tetragonal ordered AlP₀.₅Sb₀.₅ (No. 115) by r2SCAN+rVV10 => mean atomic volume 24.5 A^3/atom
B1 MgS by revTPSS => mean atomic volume 17.7 A^3/atom; vs measured: volume 17.61 Å³/atom (diffraction)
gamma-CMo by DFT-r2SCAN => mean atomic volume 10.3 A^3/atom
cubic In₂Sn (No. 225) by PET-OMAD-S (machine-learned potential) => mean atomic volume 29.9 A^3/atom
hexagonal close-packed Ru, at 4.5 GPa by DFT-PBEsol => mean atomic volume 13.1 A^3/atom; vs measured: Ru (P63/mmc) at ambient pressure: volume 13.55 Å³/atom (diffraction)
hexagonal AuRbTe (No. 194) by DFT-PBEsol => mean atomic volume 32.9 A^3/atom; vs measured: volume 32.81 Å³/atom (diffraction)
orthorhombic Cu₃Ni (No. 47) by DFT-r2SCAN => mean atomic volume 11.1 A^3/atom
Ru3Ir (Pm-3m) by DFT-PBE => mean atomic volume 14.0 A^3/atom